Simulation summary

[DFT-r2SCAN] CdZnSSe (R3m): volume = 24.0 A^3/atom
[DFT-HSE06] Ba2AgAuO4 (C2/m): lowest zone-centre optic mode frequency (negative when imaginary) = 44.32 cm^-1
[DFT-r2SCAN] CaMg3Te4 (Pm-3m): E_f = -1.17 eV atom⁻¹
[DFT-r2SCAN] K3BrI2 (P-3m1) (remark: without LO-TO splitting): top zone-centre optical mode = 139 cm^-1
[DFT-PBEsol] Sc2SnSiO7 (Cm): volume = 12.8 A^3/atom
[DFT-r2SCAN] YRu2AlSi (I4mm) (remark: doubtful): phonon-limited basal-plane resistivity at 300 K = 26.56 micro-ohm cm, ρph(300 K) along c = 94.06 micro-ohm cm, EPC constant λ = 0.144, conduction-electron mean free path at 300 K = 12.92 nm
[DFT-PBEsol] Rb2SeCl4I2 (I4/mmm) (remark: doubtful): hole effective mass (harmonic mean over directions) = 0.955 m0
[PET-OMat-S (machine-learned potential)] Zn6S3TeSe2 (C2): transverse sound velocity vt of the polycrystalline aggregate = 2.473 km s⁻¹, Debye temperature ΘD from the average sound velocity = 289.7 K
[BEEF-vdW] VIr3 (Pm-3m), at 3 GPa: volume = 14.1 A^3/atom; vs experiment: VIr3 (Pm-3m) at ambient pressure: volume = 13.85 Å³/atom (diffraction)
[DFT-PBEsol] SrLaCuIn (F-43m): lowest zone-centre optic mode frequency (negative when imaginary) = 50.95 cm^-1
[DFT-PBEsol] silver indium selenide (R-3m), -0.75% axial strain in the [1-100] direction (remark: without LO-TO splitting): top zone-centre optical mode = 165 cm^-1; vs experiment: unstrained AgInSe2 (I-42d): highest zone-centre phonon = 219 cm⁻¹ (single crystal, polarised far-infrared reflectivity at room temperature)
[DFT-HSE06] ZrWSn2Se6S2 (C2/m): volume = 25.8 A^3/atom
[r2SCAN0] AgInSeTe (I212121): calculated energy band gap = 1.90 eV
[HISS] Cd2BiSbO6 (R-3): electron band mass = 0.70 m0
[PBEsol+D3(BJ)] Ga4TeS3 (P3m1), (0001)-plane biaxial strain: -2.25% (remark: without LO-TO splitting): top zone-centre optical mode = 367 cm^-1
[DFT-HSE06] CsGaAsH (P3m1), cell parameters taken from CsGaPH: calculated energy band gap = 2.08 eV
[DFT-PBEsol] Ca2Mg2SiGe5 (Pm): E_f = -0.21 eV atom⁻¹
[HLE16] BaSn2O3 (Imma): hole effective mass (harmonic mean over directions) = 0.747 m0
[DFT-r2SCAN] CaWF6 (P312) (remark: doubtful: differences from other cells or methods may come from unequal k-meshes, smearings or other settings; without LO-TO splitting): top zone-centre optical mode = 632 cm^-1
[PET-OMAD-S (machine-learned potential)] Zn4OTe3 (P-43m), (001)-plane biaxial strain: -1.5%: volume = 22.7 A^3/atom
[PBEsol on HSE06 bands + spin-orbit coupling] zinc-blende ZnTe: orientation-averaged electron mobility at 300 K = 1230 cm² V⁻¹ s⁻¹, μh (300 K, directional average) = 143.8 cm² V⁻¹ s⁻¹; vs experiment: electron mobility = 340 cm²/(V s) (sphalerite, 298 K), hole mobility = 100 cm²/(V s) (zinc blende, approximate)
[DFT (LDA)] BaPdSn2 (R-3m): lowest zone-centre optic mode frequency (negative when imaginary) = 80.94 cm^-1
[DFT-PBEsol] V4C3 (Cmmm): lowest zone-centre optic mode frequency (negative when imaginary) = 231.3 cm^-1, EPC constant λ = 0.438, conduction-electron mean free path at 300 K = 4.624 nm
[TASK] CdHg2Zn3S6 (Pmm2): electron band mass = 0.20 m0
[DFT-r2SCAN] Sc2InAlN4 (R-3m), (0001)-plane biaxial strain: -0.75%: lattice strain Δd/d0 of the (0001) planes = 0.334 %
[PET-OMat-S (machine-learned potential)] cesium magnesium bromide (P63/mmc) (remark: without LO-TO splitting): top zone-centre optical mode = 309 cm^-1
[PET-MAD-S 1.6 (machine-learned potential)] ScHfTi2P2 (I4mm) (remark: without LO-TO splitting): top zone-centre optical mode = 369 cm^-1
[PET-OMat-S (machine-learned potential)] In2Al2P3As (Amm2): E_f = -0.39 eV atom⁻¹
[DFT-r2SCAN] MoW2H3 (Cmcm): volume = 8.8 A^3/atom
[DFT-PBEsol] Cu2AgC3N3S3 (Cm): bulk modulus = 47 GPa
[PET-MAD-S 1.6 (machine-learned potential)] RuCu4 (I4/mmm): shear modulus (VRH average) = 59.11 GPa, Young's modulus E in the Hill approximation = 158.1 GPa, elastic stiffness coefficient c11 = 226.1 GPa, elastic stiffness coefficient c12 = 151.7 GPa, elastic stiffness coefficient c13 = 129.2 GPa, elastic stiffness coefficient c33 = 193.6 GPa
[SevenNet-l3i5 (machine-learned potential)] Na2TiO3 (C2/c): E_f = -2.45 eV atom⁻¹; vs experiment: Na2TiO3 (phase not stated): formation enthalpy = -1591.2 kJ/mol (298 K)